Calculated properties

crystal  symmetry  system  method  volume per atom [Å³ per atom]  observed
Ag2Cu  I4/mmm  -  SCAN  15.2  -
Co2AlSi  Immm  -  r²SCAN  10.8  -
ordered Ta0.5Nb0.5Mo3  P4/mmm  (100) in-plane biaxial strain of +1%  PET-MAD-S 1.6 (machine-learned potential)  16.4  -
L10 MnPt  -  -  optB88-vdW  14.6  volume 14.66 Å³/atom (diffraction)
Mg4O6SnZn  P-3m1  -  r²SCAN  10.3  -
AcCsSeTe  R3m  ε_[11-20] = +0.5%, uniaxial  GGA-PBEsol  40.9  -
Co2O6Sr3  I4/mmm  -  PET-OMat-S (machine-learned potential)  13.8  -
ordered HgSe0.5Te0.5  P3m1  -  SG4  31.8  -